Calculated properties

Q: What does r2SCAN+rVV10 give for C₆H₈Cl₄N₄Pd (P2₁/c, #14)?
A: The V/N is 11.8 Å³ per atom.
In experiments on it, the volume is 12.05 Å³/atom (293 K, diffraction).

Task: estimate the r2SCAN result for RuVB₂ (Pmc2₁, #26).
Answer: V/N 9.3 Å³ per atom

Q: What does r2SCAN give for TaHf₂B₆ (P6/mmm, #191)?
A: The V/N is 9.6 Å³ per atom.

Task: estimate the r2SCAN result for K3RuO5 (P3121).
Answer: V/N 17.1 Å³ per atom